At the SevenNet-l3i5 (machine-learned potential) level, YTiPt (P$\bar{6}$2m) shows a bulk modulus of 111 GPa.
At the PET-MAD-S 1.6 (machine-learned potential) level, Al$_{6}$P$_{5}$Sb (P3m1) shows a bulk modulus of 74 GPa.
At the PBEsol level, Fe4PdNi5 (Pmmm) shows a bulk modulus of 213 GPa.
At the MACE-MPA-0+D3(BJ) (machine-learned potential) level, U2SO3Cl4 (R3m) shows a bulk modulus of 29 GPa.
At the r2SCAN level, Au$_{5}$Ga$_{2}$Sn$_{2}$ (P$\bar{1}$) shows a bulk modulus of 89 GPa.
According to SevenNet-l3i5 (machine-learned potential), TiV$_{3}$N$_{4}$ (Pm$\bar{3}$m) has a bulk modulus of 273 GPa.
According to MACE-MPA-0 (machine-learned potential), Ti$_{2}$TaMo$_{2}$ (R$\bar{3}$m) has a bulk modulus of 190 GPa.
According to PBEsol, FeRh$_{5}$Pt$_{4}$ (P4/mmm) (remark: not the ground state) has a bulk modulus of 272 GPa.
According to SevenNet-l3i5 (machine-learned potential), Ta$_{4}$Nb$_{4}$Cr$_{12}$Co$_{3}$Ni (C2/m) has a bulk modulus of 214 GPa.
At the SevenNet-l3i5 (machine-learned potential) level, TaVGe (P$\bar{6}$2m) shows a bulk modulus of 166 GPa.
At the PBEsol level, Sc$_{2}$NiAl (P4/mmm) shows a bulk modulus of 95 GPa.
According to SevenNet-l3i5+D3(BJ) (machine-learned potential), Ti4CoIr3As4 (P-43m) has a bulk modulus of 154 GPa.
At the r2SCAN level, Sc$_{6}$Bi$_{2}$SbSe$_{3}$ (C2/m) shows a bulk modulus of 74 GPa.
At the HSE06 level, Ir$_{5}$In$_{3}$ (Cmmm) shows a bulk modulus of 234 GPa.
At the PBEsol level, MgCd2SSe2 (Immm) shows a bulk modulus of 74 GPa.
According to MEAM (force field), FeCo8 (I4/mmm) has a bulk modulus of 202 GPa.
At the PET-OMat-S (machine-learned potential) level, HgZn$_{2}$S$_{3}$ (P2$_{1}$) shows a bulk modulus of 61 GPa.
According to PBEsol, BaBi$_{2}$O$_{6}$ (P$\bar{3}$1m) has a bulk modulus of 75 GPa.
According to MACE-MPA-0 (machine-learned potential), Pt$_{5}$PdCu$_{4}$ (P4/mmm) has a bulk modulus of 178 GPa.
At the PBEsol level, ordered Ga$_{0.2}$Al$_{0.8}$N (I$\bar{4}$) shows a bulk modulus of 199 GPa.
According to MACE-MPA-0 (machine-learned potential), LaY$_{2}$Ni$_{2}$Au$_{2}$ (P$\bar{1}$) has a bulk modulus of 73 GPa.
According to HSE06, rock-salt calcium telluride (Fm$\bar{3}$m) (remark: doubtful: the differences between the cells may be largely numerical noise or rounding) has a bulk modulus of 39 GPa. In the lab, it shows a bulk modulus of 41.8 GPa (high-pressure X-ray diffraction).
According to PET-MAD-S 1.6 (machine-learned potential), SnPtGe (F$\bar{4}$3m) has a bulk modulus of 92 GPa.
According to PBEsol, SrPd$_{2}$As$_{3}$P (Imm2) has a bulk modulus of 84 GPa.
At the PET-OMat-S (machine-learned potential) level, CaCr$_{2}$O$_{6}$ (C2/m) shows a bulk modulus of 45 GPa.
At the r2SCAN level, Th$_{4}$N$_{2}$Bi$_{2}$SO (C222) shows a bulk modulus of 86 GPa.
According to SevenNet-l3i5 (machine-learned potential), CuAlF$_{6}$ (R$\bar{3}$) has a bulk modulus of 39 GPa.
At the MACE-MPA-0 (machine-learned potential) level, Sc4Tl3InSe8 (R-3m) shows a bulk modulus of 38 GPa.
According to SevenNet-l3i5 (machine-learned potential), Co$_{2}$PdNi$_{6}$ (C2/m) has a bulk modulus of 222 GPa.
At the MACE-MPA-0 (machine-learned potential) level, Sc2Ga4AlInO12 (C2) shows a bulk modulus of 149 GPa.
According to MEAM (force field), Co3Ni (R-3m) has a bulk modulus of 204 GPa.
At the r2SCAN level, TiWGe$_{2}$Si$_{2}$ (F222) shows a bulk modulus of 154 GPa.